ordered Cd0.5Zn0.5O (#156)
functional: LDA
bulk modulus K: 130 GPa

zirconium(IV) silicate (ZrSiO4) (#216)
functional: r²SCAN
bulk modulus K: 110 GPa
measured: ZrSiO4 (zircon, I41/amd): bulk modulus = 224.9 GPa (single crystal, 300 K, single-crystal X-ray diffraction in diamond-anvil cell)

Hf2Zr3CN4 (#107)
functional: PET-OMat-S (machine-learned potential)
bulk modulus K: 236 GPa

Cs2PdC2 (#164)
functional: r²SCAN
bulk modulus K: 32 GPa

Ta2NbN3 (#155)
functional: LDA
bulk modulus K: 372 GPa

MnCoPd3Ni3 (P-4m2)
functional: SevenNet-l3i5 (machine-learned potential)
bulk modulus K: 178 GPa

InAg7O4 (#12)
functional: PBE
bulk modulus K: 55 GPa

magnesium germanium nitride (MgGeN2) (#156)
functional: PBEsol
bulk modulus K: 139 GPa